ReO3-type tungsten trioxide was studied in DFT-PBE (remark: doubtful), where its orientationally averaged effective hole mass (harmonic average) equals 1.732 m_0.
A freestanding sheet of InGaSe₂ (bilayer, one layer rotated by 180°, Se at the hollow site) was studied in PBE+D3 (remark: doubtful: it includes the strain energy of another functional's geometry), where its adhesion energy between the two layers equals 0.270 J m⁻².
A freestanding sheet of Al₂PbGeI₂ (bilayer, 0° twist, I atop I) was studied in DFT (LDA), where its N(E) within ~0.2 eV of E_F equals 0.341 states/eV per atom.
Within rev-vdW-DF2, a freestanding sheet of tungsten dioxide (parallel-stacked bilayer with O in the hollow position) is found to have a conduction band minimum below the vacuum level of 5.28 eV.
Within optB86b-vdW, a freestanding sheet of BiSbSeTe₂ (parallel bilayer, Te-on-Se stacking) is found to have a calculated band gap E_g of 0.41 eV.
monoclinic Co₂Pd₂Si₃Ge (space group Pm, #6) was studied in MACE-MPA-0 (machine-learned potential), where its formation energy equals -0.44 eV per atom.
A freestanding sheet of platinum disulfide (bilayer, 180° twist, S on top of S) was studied in DFT-PBE, where its conduction band minimum below the vacuum level equals 4.69 eV.
Within DFT-PBE, tetragonal CoCu (space group P4/mmm, #123) (1:1 superlattice) is found to have a net spin moment of 0.86 μ_B/atom.
Within DFT (LDA), YCu2SiGe (space group I4mm) is found to have a N(E) within ~0.4 eV of E_F of 0.231 states/eV per atom.
La4Sb2F4BrCl (space group Pmm2) (1 + 1 superlattice) was studied in PBE0, where its calculated band gap E_g equals 1.30 eV.
Within HSE06@PBE, a sheet of Hf2N2IBr (remark: doubtful) is found to have an E_vac − E_VBM of 5.80 eV.
Within DFT-HSE06, a freestanding sheet of BiInSeTe₂ (remark: doubtful) is found to have an E_vac − E_VBM of 5.86 eV.
NaLiSb2Se4 (space group Pmm2) (3 + 3 superlattice) was studied in MACE-MPA-0 (machine-learned potential), where its mean atomic volume equals 25.3 Å3/atom.
monoclinic AgCuNiSn (space group Pm, #6) (4:4 superlattice) was studied in DFT-PBE, where its mean atomic volume equals 16.0 Å3/atom.
tetragonal MnNi₃Al₂Zn₂ (space group P4/mmm, #123) (4:4 superlattice) was studied in MACE-MPA-0 (machine-learned potential), where its formation energy equals -0.37 eV per atom.
Within PET-MAD-S 1.6 (machine-learned potential), K2PtSeS (space group Pmmn) (2 + 2 superlattice) is found to have a formation energy of -1.11 eV per atom.
Within MACE-MPA-0 (machine-learned potential), a sheet of SnTe2 (remark: doubtful: it includes the strain energy of another functional's geometry) is found to have a formation energy of -0.11 eV per atom.
Within DFT-r2SCAN, monoclinic Pd₄SiGe₃ (space group Pm, #6) is found to have a formation energy of -0.45 eV per atom.
Within PET-MAD-S 1.6 (machine-learned potential), tetragonal strontium titanate (space group P4mm, #99) is found to have a mean atomic volume of 11.9 Å3/atom. Experiment gives SrTiO3 (Pm-3m) a volume of 11.85 Å³/atom (diffraction).
A freestanding sheet of vanadium ditelluride was studied in DFT (LDA), where its net spin moment equals 0.26 μ_B/atom.
Within DFT-PBEsol, tetragonal Cu₂ZnSnSe₂S₂ (space group P4̄, #81) (2:2 superlattice) is found to have a mean atomic volume of 21.0 Å3/atom.
Within SCAN, a freestanding sheet of lead iodide is found to have a conduction band minimum below the vacuum level of 3.81 eV.
Within PW91, triclinic Hf₂SnSiO₈ (space group P1̄, #2) (1:1 superlattice) (remark: doubtful: it includes the strain energy of another functional's geometry) is found to have a formation energy of -2.83 eV per atom.
Within MACE-MPA-0 (machine-learned potential), orthorhombic FeCoB₂ (space group Pmn2₁, #31) is found to have a formation energy of -0.37 eV per atom.
Within DFT-PBEsol, tetragonal MnFeNi (space group I4mm, #107) (remark: doubtful) is found to have a calculated band gap E_g of 0.00 eV.
Within BLYP, YAlO3 (space group R-3c) is found to have a mean atomic volume of 10.8 Å3/atom. Measurements on YAlO3 (P63/mmc) find a volume of 12.34 Å³/atom (diffraction).
ZrNbCN (space group P4/mmm) (1 + 1 superlattice) was studied in DFT (LDA), where its mean atomic volume equals 11.1 Å3/atom.
Ni2GaAl (space group P4/mmm) was studied in DFT-r2SCAN, where its calculated band gap E_g equals 0.00 eV.
Within MACE-MPA-0 (machine-learned potential), orthorhombic PdRuFe₄ (space group Cmmm, #65) (1:1 superlattice) is found to have a modulus of rigidity (Hill average) of 49.66 GPa, an E_Hill of 136.7 GPa, a VRH Poisson's ratio of 0.376, an aggregate compressional wave velocity V_P of 5.269 km s⁻¹, a v_t (polycrystal) of 2.345 km s⁻¹ and a Debye temperature from elastic constants of 333.3 K.
tetragonal ZnCdSeTe (space group P4̄m2, #115) (2:2 superlattice) was studied in DFT-PBEsol, where its mean atomic volume equals 27.8 Å3/atom.
Within rigid-ion Morse (force field), monoclinic MgZnSn₂O₆ (space group Pm, #6) (1:1 superlattice) (remark: doubtful: it relaxed to a cell whose proportions differ from the given one's by over 8%) is found to have a modulus of rigidity (Hill average) of 51.75 GPa, an E_Hill of 137.4 GPa, a VRH Poisson's ratio of 0.327, an aggregate compressional wave velocity V_P of 5.881 km s⁻¹, a v_t (polycrystal) of 2.979 km s⁻¹ and a Debye temperature from elastic constants of 433.7 K.
A freestanding sheet of BiSbSe₃ was studied in DFT (LDA), where its conduction band minimum below the vacuum level equals 5.29 eV.